Simulation summary

Task: estimate the DFT-PBE result for ScAlN2 (P3m1, no. 156) (-4.5% (0001) biaxial strain).
Answer: mean atomic volume 12.0 Å3/atom

Task: estimate the GFN1-xTB (tight binding) result for InAl2P2As (I-4m2, no. 119).
Answer: mean atomic volume 22.9 Å3/atom

Measurements on HgS (F-43m) at ambient pressure find a volume of 25.05 Å³/atom (diffraction).
Q: What does Stillinger-Weber (force field) give for metacinnabar (mercury sulfide) (at 3 GPa)?
A: The mean atomic volume is 24.1 Å3/atom.

Measurements on CaS (Fm-3m) find a volume of 23.03 Å³/atom (diffraction).
Q: What does DFT-PBE give for B1 calcium sulfide?
A: The mean atomic volume is 23.3 Å3/atom.

In experiments on SrF2 (Fm-3m) at ambient pressure, the volume is 16.26 Å³/atom (diffraction).
Q: What does DFT-PBEsol give for cubic strontium fluoride (Fm-3m, no. 225) (at 20 GPa)?
A: The mean atomic volume is 13.2 Å3/atom.

Q: What does DFT-PBE give for hexagonal nickel nitride?
A: The mean atomic volume is 9.9 Å3/atom.

In experiments on HgF2 (Fm-3m), the volume is 14.17 Å³/atom (diffraction).
Q: What does PBE+D3(BJ) give for HgF2 (Fm-3m)?
A: The mean atomic volume is 14.7 Å3/atom.

Experiment gives unstrained AuGa2 (Fm-3m) a volume of 18.57 Å³/atom (diffraction).
Task: estimate the CHGNet 0.3.0 (machine-learned potential) result for fluorite-type AuGa2 (+1.2% [001] uniaxial strain).
Answer: mean atomic volume 20.0 Å3/atom

Q: What does MACE-MPA-0 (machine-learned potential) give for zinc-blende BeSe (F-43m) (+1.2% uniaxial strain along [110])?
A: The mean atomic volume is 17.9 Å3/atom.

In experiments on unstrained Mg (P63/mmc), the volume is 23.24 Å³/atom (diffraction).
Task: estimate the DFT-PBE result for hcp magnesium (P6_3/mmc, no. 194) (+1.5% (0001) biaxial strain).
Answer: mean atomic volume 23.4 Å3/atom

Measurements on TiB2 (P6/mmm) find a volume of 8.55 Å³/atom (diffraction).
Task: estimate the BLYP result for AlB2-type TiB2 (P6/mmm).
Answer: mean atomic volume 8.9 Å3/atom

Task: estimate the DFT-PBEsol result for HfSiC2 (R3m) (-0.5% biaxial strain in the (0001) plane).
Answer: mean atomic volume 12.9 Å3/atom

When unstrained TiN (Fm-3m) is measured, the volume is 9.49 Å³/atom (diffraction).
Q: What does DFT-PBEsol give for TiN (titanium nitride) (+1% (110) biaxial strain)?
A: The mean atomic volume is 9.4 Å3/atom.

As measured, unstrained LuS (Fm-3m) has a volume of 18.85 Å³/atom (diffraction).
Task: estimate the WC result for B1 lutetium monosulfide (+1.5% (001) biaxial strain).
Answer: mean atomic volume 19.3 Å3/atom

Task: estimate the DFT (LDA) result for Hf2TiN3 (P-3m1, no. 164).
Answer: mean atomic volume 10.4 Å3/atom

Task: estimate the DFT-PBEsol result for MoSiAs (P4/nmm).
Answer: mean atomic volume 15.1 Å3/atom